{"formula": "K5SnAs3", "sg": "P2_1/c", "xc": "HSE06", "calculated min. direct gap [eV]": 1.30}
{"formula": "Sr7Hf(BO3)6", "sg": "R-3", "xc": "HSE06", "calculated min. direct gap [eV]": 6.16}
{"formula": "Pb2TiO(SeO3)2ClF", "sg": "P2_1", "lab value": "band gap 3.34 eV (monoclinic)", "xc": "HSE06", "calculated min. direct gap [eV]": 3.78}
{"formula": "Zn2VO4", "sg": "Imma", "xc": "r2SCAN+U", "calculated min. direct gap [eV]": 1.32}
{"formula": "Sr4V4O11", "sg": "C2/m", "xc": "HSE06", "calculated min. direct gap [eV]": 1.58, "D_calc [g/cm³]": 5.18, "decomposition energy (negative if stable) [meV per atom]": 37}
{"formula": "Ag2MgSiSe2S2", "sg": "C2", "xc": "HSE06", "calculated min. direct gap [eV]": 2.27, "calculated SOC-corrected band gap [eV]": 2.18}
{"formula": "BiSbTeSe2", "sg": "R3m", "lab value": "BiSbTeSe2 (tetradymite solid solution, R-3m): band gap 0.3 eV (77 K, scanning tunneling spectroscopy)", "xc": "HSE06", "calculated min. direct gap [eV]": 0.73}
{"formula": "YP5", "sg": "P21/m", "xc": "r2SCAN+rVV10", "calculated min. direct gap [eV]": 0.94}
{"formula": "Mg2Cd3TeS4", "sg": "Cmc2_1", "xc": "HSE06", "calculated min. direct gap [eV]": 2.53}
{"formula": "Ni2Mo3O8", "sg": "P6_3mc", "xc": "HSE06", "calculated min. direct gap [eV]": 2.86, "D_calc [g/cm³]": 6.30}
{"formula": "Pb2CdO2Cl2", "sg": "C2/m", "xc": "HSE06", "calculated min. direct gap [eV]": 3.50, "calculated SOC-corrected band gap [eV]": 3.20}
{"formula": "α-Y2TiO5", "xc": "HSE06", "calculated min. direct gap [eV]": 5.39, "D_calc [g/cm³]": 4.76, "decomposition energy (negative if stable) [meV per atom]": -29}
{"formula": "quadruple perovskite SrCu3Sn4O12", "xc": "r2SCANh", "calculated min. direct gap [eV]": 2.89, "D_calc [g/cm³]": 6.96, "decomposition energy (negative if stable) [meV per atom]": 7}
{"formula": "KBiP2S6", "sg": "P2_1", "lab value": "band gap 2.3 eV (powder, 295 K, UV-vis diffuse reflectance), optical gap 2.3 eV (give or take 0.1, at room temperature, by diffuse reflectance, on a powder)", "xc": "HSE06", "calculated min. direct gap [eV]": 3.14, "calculated SOC-corrected band gap [eV]": 2.29}
{"formula": "CF-type monocalcium aluminate", "xc": "HSE06", "calculated min. direct gap [eV]": 6.75}
{"formula": "NaCaP", "sg": "F-43m", "xc": "HSE06", "calculated min. direct gap [eV]": 2.77}